Calculated properties

Task: estimate the r2SCAN result for B₃₇N₃₅ (space group Pm, monoclinic).
Answer: B0 117 GPa

Q: What does r2SCAN give for Lu₈O₁₁ (space group P1̄, triclinic)?
A: The B0 is 148 GPa.

Task: estimate the r2SCAN result for Zr₂AlSi (space group Amm2, orthorhombic).
Answer: B0 129 GPa

Q: What does PBEsol give for LaNi₂Ir₃ (space group P6/mmm, hexagonal)?
A: The B0 is 222 GPa.

Task: estimate the r2SCAN result for Ir₁₂Zn₇Al₄Si (space group P3̄m1, trigonal).
Answer: B0 246 GPa

Task: estimate the PBEsol result for HfAuIn (space group F4̄3m, cubic).
Answer: B0 126 GPa

Q: What does r2SCAN give for Mg₅Pt₁₁Ge₂ (space group P4/mmm, tetragonal)?
A: The B0 is 171 GPa.

Task: estimate the r2SCAN+rVV10 result for Na₂BiS₂ (space group P1̄, triclinic).
Answer: B0 24 GPa

Q: What does r2SCAN+rVV10 give for Ag₃VTe₄ (space group P4̄3m, cubic)?
A: The B0 is 22 GPa.

Task: estimate the r2SCAN result for ZnSn3O7 (space group P-1).
Answer: B0 180 GPa

Task: estimate the r2SCAN+rVV10 result for Nb₃W₂Si₃C (space group P4/mmm, tetragonal).
Answer: B0 232 GPa

Q: What does r2SCAN give for Ba₂Sc₂O₅ (space group P4/mbm, tetragonal)?
A: The B0 is 111 GPa.

Q: What does r2SCAN+rVV10 give for Rb2Ba3RhTa3O13 (space group Cmcm)?
A: The B0 is 128 GPa.

Q: What does r2SCAN give for Nb7MoN12 (space group Pm)?
A: The B0 is 325 GPa.

Task: estimate the r2SCAN+rVV10 result for ordered Mg₀.₂Cd₀.₈Se (space group I4̄, tetragonal).
Answer: B0 53 GPa

Task: estimate the r2SCAN result for HfTi₃C₃N (space group P2₁/m, monoclinic).
Answer: B0 261 GPa

Task: estimate the r2SCAN result for Zn23Be2S24 (space group P1).
Answer: B0 76 GPa

Task: estimate the r2SCAN result for Be₃TaN₃ (space group P6₃/mmc, hexagonal).
Answer: B0 265 GPa

Task: estimate the r2SCAN+rVV10 result for RbTcO₄ (space group Pbcn, orthorhombic).
Answer: B0 20 GPa

Q: What does r2SCAN give for AgBiO3 (space group Pn-3)?
A: The B0 is 70 GPa.

Q: What does r2SCAN+rVV10 give for As₂Te₃ (space group Pnma, orthorhombic)?
A: The B0 is 24 GPa.
Measurements on As2Te3 (C2/m) find a bulk modulus of 24 GPa (powder, high-pressure X-ray diffraction).

Task: estimate the r2SCAN result for Cd₃SiAs₂S₂ (space group P4̄m2, tetragonal).
Answer: B0 62 GPa

Task: estimate the r2SCAN+rVV10 result for TlPa₃O₈ (space group R3̄m, rhombohedral).
Answer: B0 119 GPa

Q: What does r2SCAN give for Nb₃₅ReN₁₈ (space group Cm, monoclinic)?
A: The B0 is 272 GPa.